First-principles data

BiAt [C2/m, no. 12], substitutional arsenic on the bismuth site (3-fold site), 1 out of 12 by r²SCAN+D3(BJ) → cell length a 15.16 Å, length of lattice vector b 4.376 Å, lattice constant c 10.75 Å, ⟨d⟩ from the doped site to its 3 NNs 2.785 Å, relative change in mean atomic volume -1.404 %
InCu$_6$O$_8$ [Fm$\bar{3}$m, no. 225], substitutional carbon on the oxygen site, x_C = 3.12% by DFT (r2SCAN) → cell length a 9.138 Å, ⟨d⟩ from the doped site to its 3 NNs 1.876 Å, relative change in mean atomic volume 0.265 %
Cu$_3$Ag$_2$Pt [Pmmm, no. 47], substitutional cadmium on the silver site, 1 out of 12 by DFT (r2SCAN) → cell length a 2.770 Å, length of lattice vector b 3.711 Å, lattice constant c 8.288 Å, ⟨d⟩ from the doped site to its 12 NNs 2.773 Å, relative change in mean atomic volume 0.404 %
AlTa$_4$C$_3$ [P6$_3$/mmc, no. 194] by DFT (r2SCAN) → cell length a 3.124 Å, lattice constant c 24.19 Å; vs measured: a = 3.08, c = 23.7 Å (MAX phase)
Ca2Pt7GaP3 [F222] by DFT (r2SCAN) → cell length a 5.663 Å, length of lattice vector b 5.666 Å, lattice constant c 27.15 Å
Sb₂SSeTe, substitutional Ge on the Sb site (site 4 of 6) in a sheet, on 1 of 18 sublattice sites by DFT (r2SCAN) (remark: doubtful: the cells may differ in a second way, such as a distortion that only some of them made, so their differences needn't come from the stated change) → cell length a 4.059 Å, length of lattice vector b 21.31 Å, separation of the outermost nuclei along the surface normal 7.550 Å, ⟨d⟩ from the doped site to its 6 NNs 3.032 Å, ΔA$_{atom}$/A$_{atom}$ 0.188 %
PbIn$_2$CaBr$_6$ [R3, no. 146] by DFT (r2SCAN) → cell length a 8.030 Å, lattice constant c 19.85 Å, crystallographic density D$_x$ 4.298 g/cm^3, average nearest-neighbor distance ⟨d$_{NN}$⟩ 2.991 Å, average distance from In to its 6 nearest neighbors 3.343 Å
ZnAl$_{11}$Fe$_{16}$Ge$_4$ [I4mm, no. 107] by DFT (r2SCAN) → cell length a 5.685 Å, lattice constant c 23.38 Å
GaIn$_5$P$_6$ [C222, no. 21] by DFT (r2SCAN) → cell length a 5.830 Å, length of lattice vector b 17.48 Å, lattice constant c 5.831 Å
Au$_5$Cr [Cmmm, no. 65] by DFT (PBEsol) → cell length a 4.096 Å, length of lattice vector b 12.16 Å, lattice constant c 4.001 Å
GeSi$_2$ [P$\bar{3}$m1, no. 164], substitutional antimony on the germanium site (next to 4 Ge), 1 out of 16 by DFT (r2SCAN) → cell length a 3.894 Å, lattice constant c 19.38 Å, ⟨d⟩ from the doped site to its 4 NNs 2.599 Å, relative change in mean atomic volume 1.174 %
InGaAlN3 [P3m1] by DFT (r2SCAN) → cell length a 3.263 Å, lattice constant c 8.082 Å
AlAgS$_2$ [P3m1, no. 156] by hybrid DFT (HSE06) → cell length a 3.515 Å, lattice constant c 6.852 Å, crystallographic density D$_x$ 4.507 g/cm^3, average nearest-neighbor distance ⟨d$_{NN}$⟩ 2.411 Å, average distance from Al to its 6 nearest neighbors 2.417 Å; vs measured: a = 3.5, c = 6.84 Å (diffraction); AlAgS2 (chalcopyrite, I-42d): density 3.94 g/cm³
Pt$_5$CrAs [P4/mmm, no. 123] by DFT (PBEsol) → cell length a 3.903 Å, lattice constant c 7.097 Å
PdNb$_2$ [Fmmm, no. 69] by DFT (r2SCAN) → cell length a 3.598 Å, length of lattice vector b 4.282 Å, lattice constant c 13.06 Å, crystallographic density D$_x$ 9.645 g/cm^3, average nearest-neighbor distance ⟨d$_{NN}$⟩ 2.783 Å, closest atom–atom distance 2.783 Å
orthorhombic-II HfO$_2$, substitutional molybdenum on the hafnium site, 1 out of 8 by DFT (r2SCAN) → cell length a 5.521 Å, length of lattice vector b 3.321 Å, lattice constant c 6.507 Å, ⟨d⟩ from the doped site to its 9 NNs 2.311 Å, relative change in mean atomic volume 0.331 %
BiCa$_2$O$_4$ [Fd$\bar{3}$m, no. 227] by DFT (r2SCAN) → cell length a 9.551 Å
Al$_8$Cu$_3$Ag$_2$ [Cmmm, no. 65] by DFT (r2SCAN) → cell length a 8.298 Å, length of lattice vector b 12.13 Å, lattice constant c 4.156 Å, crystallographic density D$_x$ 4.941 g/cm^3, average nearest-neighbor distance ⟨d$_{NN}$⟩ 2.537 Å, closest atom–atom distance 2.513 Å
VMg$_6$CaO$_8$ [P4/mmm, no. 123] by DFT (r2SCAN) → cell length a 4.331 Å, lattice constant c 8.577 Å
AlIn$_3$P$_3$As [Cm, no. 8] by DFT (r2SCAN) → cell length a 28.06 Å, length of lattice vector b 4.124 Å, lattice constant c 7.140 Å
Au2AgIn [I-4m2] by DFT (r2SCAN) → cell length a 4.113 Å, lattice constant c 8.678 Å, crystallographic density D$_x$ 13.95 g/cm^3, average nearest-neighbor distance ⟨d$_{NN}$⟩ 2.908 Å, closest atom–atom distance 2.908 Å
L21 AlCo$_2$Ti, substitutional platinum on the titanium site, 1 out of 8 by DFT (r2SCAN) → cell length a 5.807 Å, ⟨d⟩ from the doped site to its 8 NNs 2.533 Å, relative change in mean atomic volume 0.443 %
Zn$_3$RhCa$_2$ [P6$_3$/mmc, no. 194] by DFT (r2SCAN) → cell length a 5.371 Å, lattice constant c 8.961 Å, crystallographic density D$_x$ 5.625 g/cm^3, average nearest-neighbor distance ⟨d$_{NN}$⟩ 2.795 Å, closest atom–atom distance 2.600 Å
PdGeS$_2$Se [C2/m, no. 12], substitutional tellurium on the sulfur site (2-fold site), 1 out of 12 by r²SCAN+rVV10 → cell length a 14.35 Å, length of lattice vector b 3.540 Å, lattice constant c 9.479 Å, ⟨d⟩ from the doped site to its 2 NNs 2.551 Å, relative change in mean atomic volume 3.075 %